Simulation summary

compound, symmetry, case, theory, remark, result, experimental value
CdZnF4, I41/a, -, r2SCAN, -, volume 12.3 Å^3/atom, -
Ni4PtB2S, I4/mcm, "(001) surface, no spin", r2SCAN, perhaps lowered by a distortion, γ_surf 0.56 J/m^2, -
AgAlSiTe4, I-4, -, r2SCAN+rVV10, -, mass per unit volume 5.11 g cm⁻³; energy above the lowest-energy combination of other phases 13 meV atom⁻¹; cohesive energy of the solid 3.36 eV atom⁻¹, -
MgIn2SiP4, I-42m, -, r2SCAN+rVV10, -, volume 23.0 Å^3/atom, -
Pd2Cu intermetallic, I4/mmm, -, r2SCAN, -, G 55 GPa; modulus of elasticity 148 GPa, -
MgGa2GeN4, I-42m, -, r2SCAN, -, G 101 GPa; modulus of elasticity 254 GPa, -
Ca2ZnSn intermetallic, Fm-3m, -, r2SCAN, -, volume 26.5 Å^3/atom, -
LaEuNi4 intermetallic, F-43m, -, r2SCAN, -, volume 15.9 Å^3/atom, -
AlTe (aluminum telluride), P6_3/mmc, -, r2SCAN+rVV10, -, bulk elastic modulus 25 GPa, -
V3Ru8Al3Sn2, Pm-3m, (110) surface, r2SCAN+rVV10, -, γ_surf 2.60 J/m^2, -
KAcSiO4, Pnma, -, r2SCAN, -, bulk elastic modulus 94 GPa, -
Sr3Y68U2Mo11O144, P-1, -, r2SCAN, -, magnetic moment per atom 0.00 μB/atom, -
Cs2InBr3F2, P4/mmm, -, r2SCAN+rVV10, -, magnetic moment per atom 0.00 μB/atom, -
Sr3B8O13F4, Cm, -, r2SCAN, -, computed band gap 7.81 eV, -
CuBe3 intermetallic, R3m, (10-11) facet, r2SCAN, -, γ_surf 2.33 J/m^2, -
ordered Hf0.5Ti0.5Ru2Ge(01-18) slab, R-3m, -, r2SCAN, -, γ_surf 2.31 J/m^2, -
FeNiPt, Pnma, neutral Fe vacancy, r2SCAN, -, total magnetic moment difference (cell with one vacancy minus perfect cell) -2.62 μB, -
CrHf2N4, Pnma, -, r2SCAN, the magnetic order is undecided, max. atomic moment 1.86 μB; magnetization 0.32 T; magnitude of the spin polarization at the Fermi level 100 %; energy by which FM order is favored over the best competing order 0.0 meV per magnetic atom, -
Y4AgSi3As2, R-3m, -, r2SCAN, -, formation enthalpy -1.11 eV atom⁻¹, -
TcSi15N32, R-3, -, PBE0, the magnetic order is undecided, max. atomic moment 1.74 μB; magnetization 0.10 T, -
Ga3BO6(120) slab, Pnma, -, r2SCAN+rVV10, -, γ_surf 1.74 J/m^2, -
Li3NiFeSc3O8, C2, -, r2SCAN+U, -, magnetic moment per atom 0.00 μB/atom, -
VTe (vanadium telluride), P4/nmm, -, r2SCAN+rVV10, -, volume 25.4 Å^3/atom, VTe (P63/mmc): volume 20.61 Å³/atom (diffraction)
La4Ni14Br (lanthanum nickel bromide), Cmmm, -, r2SCAN, -, formation enthalpy -0.32 eV atom⁻¹, -
EuErRuH6 (europium erbium ruthenium hydride), F-43m, -, r2SCAN, -, mass per unit volume 7.59 g cm⁻³; energy above the lowest-energy combination of other phases 62 meV atom⁻¹; N(EF) 0.27 per eV per atom, -
LiOH·H2O, Ima2, -, r2SCAN+D4, -, volume 7.4 Å^3/atom, LiH3O2 (C2/m): volume 7.59 Å³/atom (diffraction)
Li3Zr12O8N8, P2/m, -, r2SCAN, -, bulk elastic modulus 131 GPa, -
tetragonal PbVO3, -, -, HSE06, -, computed band gap 3.18 eV, -
HfFeSb (hafnium iron antimonide), F-43m, compare: mixture, RPBE, -, GGA-RPBE atomic volume 19.69 Å^3/atom; formation energy computed using the RPBE functional -0.331 eV atom⁻¹; largest magnetic moment on any atom in GGA-RPBE 1.20 μB, -
Hg4CdS5, P3m1, -, r2SCAN+rVV10, -, formation enthalpy -0.31 eV atom⁻¹, -
Y2Ni4Ga3, Cmce, "(110) surface, no spin", r2SCAN, -, workfunction 3.77 eV, -
ScS2 (scandium sulfide), P-1, -, r2SCAN, -, formation enthalpy -1.76 eV atom⁻¹, -